TiNbN2 (space group P4/mmm) was studied in LAK, where its density of states within about 0.2 eV of the Fermi level equals 0.451 states/eV per atom. Within DFT (PBEsol), 4H-SiC (space group P63mc) (at 9 GPa) (remark: without LO-TO splitting) is found to have a highest zone-center phonon of 947 cm⁻¹. Experiment gives SiC (3-layer polytype, F-43m) at ambient pressure a highest zone-centre phonon of 795 cm⁻¹ (Raman).